TiNb2MoC2 in Cm / MACE-MPA-0 (machine-learned potential) / heat of formation -0.48 eV per atom
ordered Ge0.2Si0.8C in R3m, #160, under 0.5 GPa / GFN1-xTB (tight binding) / mean atomic volume 12.1 Å³/atom
zincblende magnesium telluride / PBE+D3(BJ) / ε(0) 7.7; vs expt.: MgTe (β, wurtzite, P63mc): static permittivity = 6.1
PtNiSi in Amm2 / r2SCAN meta-GGA / calculated energy band gap 0.00 eV; vs expt.: PtNiSi (P-62m): band gap = 0 eV (metallic, no gap)